Simulation summary

r²SCAN run on La6CO2N2 [C2/m, monoclinic] finished: calculated bandgap energy = 0.0 eV
HSE run on K3InI4 [Cmmm] finished: calculated bandgap energy = 3.6 eV
HSE run on Ni12Pt2Si7 [P-6, hexagonal] finished: calculated bandgap energy = 0.0 eV
r²SCAN run on CsKBi2O4 [C2] finished: calculated bandgap energy = 2.5 eV
r²SCAN run on FeZr6N4 [Cmcm, orthorhombic] finished: calculated bandgap energy = 0.0 eV
HSE run on CsNiScF6 [Imma, orthorhombic] finished: calculated bandgap energy = 6.2 eV
r²SCAN run on SrRuO3 [Cmmm] finished: calculated bandgap energy = 0.0 eV [lab value: SrRuO3 (Pnma): band gap = 0 eV (a metal, no gap)]
HSE run on yttrium oxytelluride (Y2O2Te) [Fddd, orthorhombic] finished: calculated bandgap energy = 2.5 eV
HSE run on SrCuCrS3 [P21/m, monoclinic] finished: calculated bandgap energy = 1.5 eV
HSE run on C14H20CoSi2 [P21, monoclinic] finished: calculated bandgap energy = 2.3 eV
r²SCAN run on BaRh3Sn2 [P6/mmm] finished: calculated bandgap energy = 0.0 eV
GW (G0W0@r2SCAN) run on PdZrF6 [R-3, rhombohedral] finished: calculated bandgap energy = 5.5 eV
HSE run on Rb3CeBi2Se6 [C2/m] finished: calculated bandgap energy = 2.6 eV
HSE run on RbKVCl6 [C2, monoclinic] finished: calculated bandgap energy = 2.4 eV
GW (G0W0@r2SCAN) run on SnGeO3 [R-3] finished: calculated bandgap energy = 3.6 eV
HSE run on C20H14ClNO4 [P-1, triclinic] finished: calculated bandgap energy = 3.4 eV
HSE run on Au2SeBr3 [P-1, triclinic] finished: calculated bandgap energy = 0.8 eV
HSE run on Sr15Pd5O24 [C2] finished: calculated bandgap energy = 2.8 eV
HSE run on Ag2PbAuCl6 [P-1] finished: calculated bandgap energy = 1.5 eV
r²SCAN run on MnCoAl2 [I4/mmm, tetragonal] finished: calculated bandgap energy = 0.0 eV
HSE run on LaPuO2Te [I4mm, tetragonal] finished: calculated bandgap energy = 2.3 eV
HSE run on BF3 [P21/c] finished: calculated bandgap energy = 10.9 eV
HSE run on Cu3Te2 [P-421m, tetragonal] finished: calculated bandgap energy = 0.0 eV
HSE run on Cs2CrP3O10 [P21/c, monoclinic] finished: calculated bandgap energy = 5.2 eV
HSE run on Mg6Ge2Si [P-62m, hexagonal] finished: calculated bandgap energy = 0.0 eV
HSE run on BaGa2Te2Se2 [Cccm] finished: calculated bandgap energy = 1.8 eV
HSE run on Cu3SnO4 [Cm, monoclinic] finished: calculated bandgap energy = 0.0 eV
r2SCAN+U+rVV10 run on NH4Ti(C2O4)2·2H2O [P6422, hexagonal] finished: calculated bandgap energy = 1.8 eV
r²SCAN run on Pd3AuGa4 [R3, rhombohedral] finished: calculated bandgap energy = 0.0 eV
HSE run on C12H6N2O4Pb [Pmn21, orthorhombic] finished: calculated bandgap energy = 3.2 eV
HSE run on TaV2O6 [P1, triclinic] finished: calculated bandgap energy = 2.5 eV
r²SCAN run on CaYCu2Sn2 [P-3m1] finished: calculated bandgap energy = 0.0 eV